DFT results

RbKZn2P2 (space group P-3m1)
functional: r2SCAN+rVV10
formation energy: -0.57 eV per atom

CsAuBr6 (space group R-3)
functional: PBEsol+D3(BJ)
remark: doubtful
electron effective mass: 1.65 electron masses

LuNbS4 (space group C2/c)
functional: rVV10
remark: doubtful: it includes the strain energy of another functional's geometry
formation energy: -1.39 eV per atom

Y2Au2SO3 (space group Pm)
functional: hybrid DFT (HSE06)
calculated band gap: 3.11 eV

Cs2Li3At5 (space group C2/m), +1.2% biaxial strain in the (100) plane
functional: DFT (PBEsol)
volume: 40.7 Å³ per atom

CuBS2 (space group I-42d)
functional: DFT (PBEsol)
shear modulus (Hill average): 67.34 GPa
Young's modulus (Hill average): 171.8 GPa
elastic constant C11: 191.1 GPa
elastic constant C12: 98.71 GPa
elastic constant C13: 97.31 GPa

In2Al5As7 (space group R3m), lattice parameters set to In2Al5P7 values
functional: Hartree-Fock
calculated smallest direct gap: 8.048 eV

Cu2HgPbS4 (space group I-42m), +2% biaxial strain in the (001) plane, other dimensions held
functional: DFT (r2SCAN)
remark: without LO-TO splitting
highest zone-center phonon: 279 cm⁻¹

Cs2PbZn2S4 (space group C2/m)
functional: DFT (r2SCAN)
remark: without LO-TO splitting
highest zone-center phonon: 316 cm⁻¹

W2Nb3C5 (space group P-6m2), lattice parameters set to W2Mo3C5 values
functional: DFT (PBEsol)
resistivity from phonons at 300 K (in the basal plane): 18.89 μΩ cm
resistivity from phonons at 300 K (along c): 65.31 μΩ cm
electron-phonon coupling constant λ: 0.555
electrons' mean free path at 300 K: 4.419 nm

WFeCoSi (space group F-43m), on the lattice of NbFeCoSi
functional: DFT (r2SCAN)
mean distance to the nearest neighbour: 2.528 Å
mean distance from the W site to its 8 nearest neighbours: 2.528 Å

SrAgTeCl (space group P4/nmm)
functional: DFT (PBEsol)
lowest optical phonon at the zone centre (negative if imaginary): 23.58 cm⁻¹
mean electronic relative permittivity: 7.075
long-wavelength refractive index (mean over directions): 2.660

MgSnS2 (space group P3m1)
functional: DFT (PBEsol)
lowest optical phonon at the zone centre (negative if imaginary): 65.26 cm⁻¹
mean electronic relative permittivity: 7.694
long-wavelength refractive index (mean over directions): 2.774

CaYS2 (space group P6_3/mmc)
functional: DFT (PBEsol)
density of states within about 0.2 eV of the Fermi level: 0.335 states/eV per atom
shear modulus (Hill average): 47.31 GPa
Young's modulus (Hill average): 118.0 GPa
elastic constant C11: 133.8 GPa
elastic constant C12: 45.47 GPa
elastic constant C13: 50.36 GPa

ordered MgTe0.25Se0.75 (space group Pm-3m)
functional: hybrid DFT (HSE06)
calculated smallest direct gap: 2.004 eV

L12 Pt3Ga
functional: SCAN
volume: 14.4 Å³ per atom
experiment: Pt3Ga (P4/mbm): volume 14.76 Å³/atom (diffraction)